First-principles data

compound & space group & case & theory & remark & result & expt. \\
\hline
CsRh2Si2 & I4/mmm & - & r²SCAN & - & atomic volume 24.4 Å^3/atom & - \\
PtNa$_{2}$ & I4/mcm & - & r²SCAN & - & crystallographic density D$_{x}$ 5.85 g/cm^3; decomposition energy (negative if stable) 18 meV/atom; cohesion energy 2.81 eV/atom; DOS at the Fermi level 0.33 per eV per atom & - \\
La2ZnO4 & I4/mmm & - & r²SCAN & - & crystallographic density D$_{x}$ 6.99 g/cm^3; cohesion energy 5.98 eV/atom & - \\
Ti2NiH2 & I4/mmm & - & r²SCAN & - & magnetization M 0.24 μB per atom & - \\
ZnGeCl$_{4}$ & P2$_{1}$/c & - & r2SCAN+D4 & - & crystallographic density D$_{x}$ 2.95 g/cm^3; decomposition energy (negative if stable) 47 meV/atom & - \\
AlGaRu & P4/mmm & - & r2SCAN+rVV10 & - & decomposition energy (negative if stable) 44 meV/atom & - \\
Be$_{2}$SiS$_{4}$ & I-4 & - & HSE06 & - & calculated electronic band gap 3.54 eV & - \\
TiTeSe & P2/m & - & r²SCAN & - & width of the spectral range with hyperbolic behavior 0.11 eV; CIELAB chroma C*$_{ab}$ 4; CIE 1976 lightness (L*) 64; a* (+ red, − green) 3; b* (yellowness/blueness) 2; smallest eigenvalue of the plasma frequency tensor 0.56 eV & - \\
TaAu$_{2}$CuSe$_{4}$ & P-42m & - & PBE & - & effective hole mass m$_{h}$* along the direction of largest mass 4.34 m_e; m*$_{DOS}$,h 0.79 m_e; separation ΔE between the top valence band and the next lower band at the hole band edge 0.30 eV; minimum energy spacing between the highest and second-highest valence bands near the band edge 0.23 eV & - \\
PbCdAu & F-43m & - & PBEsol with the coupling to phonons & - & electronic specific heat coefficient γ 3.41 mJ/(mol K²) & - \\
Na2HfSe3 & P-31m & gap: G0W0 & the Bethe-Salpeter equation (on r2SCAN's bands) & - & S$_{1}$ exciton binding energy (BSE) 0.299 eV; offset of the lowest optically bright exciton above S$_{1}$ 2 meV; energy spacing from the lowest singlet exciton (S$_{1}$) to the first nondark one 2 meV; first bright exciton's total oscillator strength 2.36 per nm³; oscillator strength of the first bright exciton along its strongest polarization direction 3.5 per nm³; singlet–triplet exchange splitting of the lowest exciton 62.4 meV & - \\
Zr$_{2}$PTe$_{2}$ & R-3m & - & r2SCAN, from the optical spectrum & - & free-carrier plasma frequency ω$_{p}$ 3.50 eV & - \\
lead metavanadate & C2/m & - & G0W0 with spin-orbit coupling & - & calculated electronic band gap 3.21 eV & PbV2O6 (Pnma): band gap = 2.6 eV \\
BiCsO$_{2}$ & C2/c & - & vdW-DF-cx & - & crystallographic density D$_{x}$ 6.59 g/cm^3; decomposition energy (negative if stable) -24 meV/atom & - \\
InPd$_{5}$P & P4/mmm & - & PBEsol & - & room-temperature resistivity 11.5 micro-ohm cm & - \\
BiAgGe$_{3}$Te$_{5}$ & R3m & - & r2SCAN+rVV10 & - & crystallographic density D$_{x}$ 7.04 g/cm^3; decomposition energy (negative if stable) 44 meV/atom; cohesion energy 3.12 eV/atom & - \\
Pt$_{2}$YSrSb$_{2}$ & P-3m1 & - & PBEsol & - & magnetization M 0.00 μB per atom & - \\
MoTh$_{2}$C$_{2}$ & I4/mmm & - & PBEsol, at 300 K with vibrations & - & mean atomic volume at T = 300 K from the PBEsol functional with lattice vibrations 18.48 Å^3/atom & - \\
AlNb$_{6}$Te & P4/nmm & - & r²SCAN & - & magnetization M 0.00 μB per atom & - \\
cubic sodium selenoantimonate & I-43m & - & at 0 K, r2SCAN+rVV10 & - & largest clamped electro-optic coefficient 6.10 pm/V; largest n³r at constant strain 77.8 pm/V; maximum clamped electro-optic figure of merit n³r/ε (ε along the field) 5.99 pm/V & - \\
ZrHfMg & P4/nmm & - & r²SCAN & - & direction-averaged CLTE at 300 K (full QHA with r2SCAN) 11.2 ppm/°C; percentage of the positive CTE contribution offset by negative-Grüneisen modes at 300 K (r2SCAN) 0.0 % & - \\
MgB$_{2}$N$_{2}$ & P6$_{3}$/mmc & - & r²SCAN & - & calculated electronic band gap 2.77 eV & - \\
CsCl-type TlY & Pm-3m & - & isotropic Eliashberg theory in PBEsol & - & superconducting transition temperature from isotropic Eliashberg theory 0.0 K & - \\
potassium orthovanadate & P2$_{1}$3 & - & r²SCAN & without LO-TO splitting & highest optical phonon frequency at Γ 876 1/cm & - \\
CaPdIn & Pnma & - & r2SCAN, from the optical spectrum & - & free-carrier plasma frequency ω$_{p}$ 4.36 eV & - \\
NaMgF3 & Pm-3m & - & r2SCAN+rVV10 & - & crystallographic density D$_{x}$ 2.98 g/cm^3; decomposition energy (negative if stable) 55 meV/atom; cohesion energy 4.62 eV/atom & NaMgF3 (neighborite, perovskite type, Pcmn, Pnma): density = 3.058 g/cm³ (X-ray density) \\
Li$_{4}$BN$_{5}$ & Cmmm & - & HSE06 & - & clamped-ion dielectric permittivity ε(∞) 2.68; lowest zone-centre optical mode frequency 128 1/cm; maximum phonon frequency ω$_{max}$ at Γ (with NAC) 2262 1/cm & - \\
strontium iodide & Pnnm & - & r2SCAN+rVV10 & - & formation energy -1.91 eV/atom & SrI2 (Pbca): formation enthalpy = -135.5 kcal/mol, or -1.959 eV/atom (298 K) \\
Rb$_{2}$Te$_{9}$ & C2 & - & r2SCAN+rVV10 & - & atomic volume 37.5 Å^3/atom & - \\
SnCuSc & P6$_{3}$mc & - & HSE06 & - & formation energy -0.61 eV/atom & - \\
KCsCl$_{2}$F$_{2}$ & I4mm & - & HSE06 & - & calculated lowest direct bandgap 4.59 eV & - \\
Y$_{2}$O$_{4}$ & C2/m & - & HSE06 & - & clamped-ion dielectric permittivity ε(∞) 3.63; lowest zone-centre optical mode frequency 141 1/cm; maximum phonon frequency ω$_{max}$ at Γ (with NAC) 989 1/cm & - \\